Task: estimate the MACE-MPA-0 (machine-learned potential) result for a neutral S-on-Mo antisite (next to 6 Se) in MoSSe [P-6m2] (24-atom cell, from the pure elements) (remark: doubtful: it includes the strain energy of another functional's geometry).
Answer: E_form 4.7 eV

Q: What does DFT-LDA give for NiZnSn2 [P-3m1] (remark: without LO-TO splitting)?
A: The highest optical phonon frequency at Γ is 241 1/cm.

Task: estimate the DFT-LDA result for WNbC(11-20) surface [P3m1] (7.7 Å thin film).
Answer: work function 4.1 eV

Q: What does MS2 give for zinc-blende GaN [F-43m]?
A: The calculated band gap E_g is 1.9 eV.
In the lab, it shows a band gap of 3.3 eV (zincblende, low temperature).

Q: What does PBE+D3 give for a neutral arsenic-on-gallium antisite in CuPt-ordered Ga₀.₅Al₀.₅As (pure-element reservoirs, 28-atom supercell) (remark: doubtful: it includes the strain energy of another functional's geometry)?
A: The E_form is 1.8 eV.

Q: What does rVV10 give for ordered WSe₀.₂₅Te₁.₇₅ [Pm]?
A: The G_VRH is 29.05 GPa, the E_Hill is 70.64 GPa and the Voigt-Reuss-Hill Poisson ratio ν_VRH is 0.216.

Q: What does r²SCAN give for the (001) surface of rock-salt NaBr [Fm-3m] (6.0 Å film)?
A: The conduction band minimum below the vacuum level is 1.7 eV.
In experiments on NaBr (Fm-3m), the electron affinity is 0.4 eV (experimental parameter quoted from the review by Poole et al.).

Task: estimate the r²SCAN result for a neutral vacancy on the niobium sublattice in NbTiB₂ [Amm2] (28 atoms per supercell).
Answer: average displacement of first-nearest-neighbor atoms away from the defect site 0.030 Å and maximum atomic displacement in the host lattice 0.093 Å

Q: What does SevenNet-l3i5 (machine-learned potential) give for TaVC₂(110) surface [P4/mmm] (10.8 Å thin film)?
A: The surface energy is 1.7 J/m^2.

Task: estimate the PBE+D3(BJ) result for a neutral vacancy on the sodium sublattice (site 4 of 4) in SnNa₄O₃ [P1] (pure-element reservoirs, 32-atom supercell) (remark: doubtful: it includes the strain energy of another functional's geometry).
Answer: E_form 2.3 eV

Task: estimate the DFT-LDA result for P substituting for O in rutile GeO2 [P42/mnm] (6.25% P).
Answer: total magnetic moment per cell 0.981 Bohr magnetons and maximum site-projected spin moment 0.349 Bohr magnetons

Q: What does rev-vdW-DF2 give for ordered W₀.₅Mo₀.₅Te₂ [P-6m2]?
A: The elastic constant C13 is 11.87 GPa, the elastic constant C33 is 46.88 GPa and the elastic constant C44 is 20.88 GPa.